Simulation summary

## Ag$_5$F$_8$In (C2/m, no. 12), neutral point defect v$_{F}$ (site 1 of 3), periodic cell with 28 atoms
AM05 results
computed width of the largest electronic gap close to E$_F$: 0.640 eV
computed electronic gap between occupied and empty levels: 0.000 eV

## In$_2$S$_2$Te (I4$_1$md, no. 109), point defect As$_{S}$, 1/12 substitution
DSH results
computed width of the largest electronic gap close to E$_F$: 1.864 eV
computed electronic gap between occupied and empty levels: 0.000 eV

## orthorhombic LaGaO3 (Pnma), Se substituting for Ga, 1 in 8
DFT (r2SCAN) results
remark: doubtful
computed width of the largest electronic gap close to E$_F$: 1.491 eV
experiment: undoped LaGaO3 (Pnma): band gap = 4.4 eV

## monoclinic LaTaO4 (P21/c), Pb substituting for Ta, 12.5% Pb
r2SCANh results
computed width of the largest electronic gap close to E$_F$: 2.525 eV
computed electronic gap between occupied and empty levels: 1.596 eV
cell spin magnetic moment: 1 Bohr magnetons
highest spin moment of any atom: 0.488 Bohr magnetons

## Ag$_2$Rb$_2$SeTe (P$\bar{6}$m2, no. 187)
r2SCAN0 results
computed width of the largest electronic gap close to E$_F$: 1.635 eV
computed electronic gap between occupied and empty levels: 1.635 eV

## F$_6$LiV (C2/m, no. 12)
hybrid DFT (HSE06) results
computed width of the largest electronic gap close to E$_F$: 4.880 eV
computed electronic gap between occupied and empty levels: 4.880 eV

## HfS$_4$Se$_4$Sn$_3$ (P3m1, no. 156), neutral point defect v$_{S}$ (site 1 of 4), periodic cell with 36 atoms
DD-PBE0 results
remark: doubtful
computed width of the largest electronic gap close to E$_F$: 0.275 eV
cell spin magnetic moment: 0.498 Bohr magnetons
highest spin moment of any atom: 0.018 Bohr magnetons

## ClCs$_2$ORb (Cmcm, no. 63), point defect P$_{O}$, 1/6 substitution
TASK results
remark: doubtful
computed width of the largest electronic gap close to E$_F$: 2.310 eV

## ordered Ba$_{0.5}$Ca$_{0.5}$S (P6$_3$/mmc, no. 194), point defect Pb$_{Ca}$, 1/8 substitution
vdW-DF3-opt2 results
computed width of the largest electronic gap close to E$_F$: 1.949 eV
computed electronic gap between occupied and empty levels: 1.949 eV

## GaI$_4$K$_2$Na (P2/m, no. 10), neutral point defect v$_{I}$ (next to 2 Ga, 3 K and 1 Na), periodic cell with 32 atoms
AM05 results
computed width of the largest electronic gap close to E$_F$: 1.996 eV
computed electronic gap between occupied and empty levels: 0.630 eV

## Li$_9$NS$_3$ (Pm$\bar{3}$m, no. 221), neutral point defect He$_{i}$, periodic cell with 52 atoms
LDA (VWN) results
computed width of the largest electronic gap close to E$_F$: 2.354 eV
computed electronic gap between occupied and empty levels: 2.354 eV

## BaCl$_5$Gd (C2/c, no. 15), neutral point defect v$_{Cl}$ (site 1 of 3), periodic cell with 28 atoms
hybrid DFT (HSE06) results
computed width of the largest electronic gap close to E$_F$: 4.895 eV
computed electronic gap between occupied and empty levels: 0.192 eV
cell spin magnetic moment: 29 Bohr magnetons
highest spin moment of any atom: 7.147 Bohr magnetons

## Hg$_2$MgTe$_4$Zn (R3m, no. 160), neutral point defect Hg$_{Zn}$, periodic cell with 32 atoms
HSEsol results
computed width of the largest electronic gap close to E$_F$: 0.597 eV
computed electronic gap between occupied and empty levels: 0.597 eV

## delafossite silver indium oxide, point defect Ca$_{In}$, 1/7 substitution
DFT-LDA results
computed width of the largest electronic gap close to E$_F$: 0.757 eV
computed electronic gap between occupied and empty levels: 0.000 eV
experiment: undoped AgInO2 (3-layer polytype, R-3m): band gap = 2.05 eV (powder, diffuse reflectance)

## Sc2CdSnO6 (R3), neutral Cd vacancy, 40-atom cell
HISS results
computed width of the largest electronic gap close to E$_F$: 3.577 eV
computed electronic gap between occupied and empty levels: 0.132 eV
cell spin magnetic moment: 2 Bohr magnetons
highest spin moment of any atom: 0.525 Bohr magnetons

## AlCd$_2$In$_3$O$_8$ (R$\bar{3}$m, no. 166), point defect Sn$_{In}$, 1/6 substitution
vdW-DF2 results
computed width of the largest electronic gap close to E$_F$: 1.072 eV
computed electronic gap between occupied and empty levels: 0.000 eV

## Nb$_3$O$_6$Zr (R$\bar{3}$, no. 148), point defect Sc$_{Zr}$, 1/4 substitution
DD-RSH-CAM results
computed width of the largest electronic gap close to E$_F$: 1.148 eV
computed electronic gap between occupied and empty levels: 1.039 eV
cell spin magnetic moment: 1 Bohr magnetons
highest spin moment of any atom: 0.173 Bohr magnetons

## ordered CdS$_{0.125}$Se$_{0.875}$ (P3m1, no. 156)
SOGGA11-X results
computed width of the largest electronic gap close to E$_F$: 3.266 eV
computed electronic gap between occupied and empty levels: 3.266 eV

## 2H-tungsten telluride, point defect Sn$_{Te}$, 1/16 substitution
DD-RSH-CAM results
remark: doubtful: the moment doesn't fit the electron count, so bands are partly filled on this k-mesh
computed width of the largest electronic gap close to E$_F$: 0.229 eV
computed electronic gap between occupied and empty levels: 0.000 eV
cell spin magnetic moment: 1 Bohr magnetons
highest spin moment of any atom: 0.170 Bohr magnetons
experiment: WTe2 (Pmn21): band gap = 0.07 eV (nanostructure, 1 layer, micro-focus laser ARPES at 30-40 K)

## As$_4$BrKO$_6$ (P6/mmm, no. 191), neutral point defect He$_{i}$, periodic cell with 36 atoms
r2SCAN+rVV10 results
computed width of the largest electronic gap close to E$_F$: 3.539 eV
computed electronic gap between occupied and empty levels: 3.539 eV

## CaS$_8$SrY$_4$ (R3m, no. 160), neutral point defect S$_{i}$, periodic cell with 28 atoms
OFR2 results
computed width of the largest electronic gap close to E$_F$: 2.229 eV
computed electronic gap between occupied and empty levels: 2.229 eV

## FrO$_2$Y (P6$_3$/mmc, no. 194), point defect S$_{O}$, 1/16 substitution
DFT (PBEsol) results
computed width of the largest electronic gap close to E$_F$: 2.550 eV
computed electronic gap between occupied and empty levels: 2.550 eV

## Ag$_2$BaF$_8$ (I422, no. 97), neutral point defect v$_{Ag}$, periodic cell with 33 atoms
DFT (PBEsol) results
computed width of the largest electronic gap close to E$_F$: 1.047 eV
computed electronic gap between occupied and empty levels: 0.397 eV

## tin(II) sulfide (SnS) (P2$_1$/m, no. 11), neutral point defect v$_{S}$, periodic cell with 32 atoms
hybrid DFT (HSE06) results
computed width of the largest electronic gap close to E$_F$: 0.792 eV
computed electronic gap between occupied and empty levels: 0.792 eV
experiment: undoped SnS (orthorhombic, Pnma): band gap = 1.08 eV (single crystal, 300 K, indirect, optical absorption)